Simulation summary

PET-OMat-S (machine-learned potential) run on La2Ge (P63/mmc) finished: shear modulus (Hill average) = 18.13 GPa, Young's modulus (Hill average) = 48.49 GPa, elastic constant C11 = 70.54 GPa, elastic constant C12 = 51.64 GPa, elastic constant C13 = 29.87 GPa, elastic constant C33 = 83.56 GPa
DFT (PBE) run on CoVSi (Pnma, #62) finished: density = 6.344 g/cm³, mean distance to the nearest neighbour = 2.334 Å, lattice constant a = 5.959 Å, lattice constant b = 3.551 Å, lattice constant c = 6.826 Å, mean distance from the V site to its 16 nearest neighbours = 2.803 Å [measured: a = 5.954, b = 3.596, c = 6.856 Å (293 K, diffraction, on the paper's own axes)]
DFT (PBE) run on MgZnO2 (Pm), -1% biaxial strain in the (010) plane finished: calculated band gap = 1.8 eV [measured: Mg0.5Zn0.5O (alloy): band gap = 4.5 eV (film)]
PBE+U run on AlFe₂Gd₃Ge₂ (Cmcm, #63) finished: volume = 21 Å³/atom
DFT (PBEsol) run on Al₃GaN₄ (P3m1, #156), +0.8% uniaxial strain along [0001] (remark: without LO-TO splitting) finished: highest zone-center phonon = 800 cm-1
PBE+U run on V₂TiBa₄O₁₀ (I4/mmm, #139) finished: magnetic moment = 0.1 μB/atom
r2SCAN+rVV10 run on TlInS3 (R3m) finished: calculated band gap = 0.1 eV
DFT-LDA run on Al₂Ir (P4/mmm, #123), +1.5% uniaxial strain along [110] finished: volume = 17 Å³/atom
DFT (PBEsol) run on LiRuY2 (Fm-3m) finished: formation energy = -0.2 eV/atom
DFT (PBE) run on Sn3C2Ge (I-4m2) finished: volume = 20 Å³/atom
r2SCAN meta-GGA run on Al₄P₂AsSb (P4̄2m, #111), -3.6% uniaxial strain along [110] (remark: without LO-TO splitting) finished: highest zone-center phonon = 416 cm-1
r2SCAN meta-GGA run on Fe₄C₂AsCl (P6̄m2, #187) finished: density = 6.450 g/cm³, mean distance to the nearest neighbour = 2.131 Å, lattice constant a = 3.090 Å, lattice constant c = 11.14 Å, mean distance from the Fe site to its 3 nearest neighbours = 2.004 Å
DFT (PBE) run on rutile WO₂, +0.8% biaxial strain in the (001) plane finished: density of states within about 0.2 eV of the Fermi level = 0.300 states/eV per atom, energy relative to the unstrained cell = 2.978 meV/atom, mean in-plane stress, positive in tension = 5.193 GPa
HSE06 hybrid DFT run on BiAlO₄ (P4̄2₁m, #113) finished: calculated smallest direct gap = 1.998 eV
AM05 run on CdSnSe₂ (P4mm, #99) finished: calculated band gap = 0.0 eV
MACE-MPA-0 (machine-learned potential) run on SnTa₃Se₆ (P6₃/mcm, #193) (remark: without LO-TO splitting) finished: highest zone-center phonon = 241 cm-1
HSE06 hybrid DFT run on H₁₂CuSnN₂O₆ (P1̄, #2), +3% biaxial strain in the (100) plane, other dimensions held finished: calculated band gap = 4.0 eV
DFT (PBEsol) run on GeTaCSn (P3m1) finished: density of states within about 0.2 eV of the Fermi level = 0.640 states/eV per atom
DFT (PBE) run on Cr3C2 (Pnma) finished: density of states within about 0.4 eV of the Fermi level = 0.712 states/eV per atom
DFT (PBE) run on TiPbLa₂O₆ (R3̄, #148) finished: formation energy = -2.8 eV/atom
r2SCAN meta-GGA run on Ni₃Ag₂SbO₈ (R3̄m, #166) finished: calculated band gap = 0.0 eV
SCAN run on ReCl₆ (R3̄, #148), -3% uniaxial strain along [0001] finished: magnetic moment = 0.1 μB/atom
PET-MAD-S 1.6 (machine-learned potential) run on GeSi4C5 (Imm2) finished: elastic Debye temperature = 995.6 K
r2SCAN meta-GGA run on LuLaO₃ (C2/m, #12), +1% uniaxial strain along [100] finished: longest distance from La to its first shell of neighbours = 2.630 Å, mean transverse strain = -0.322 %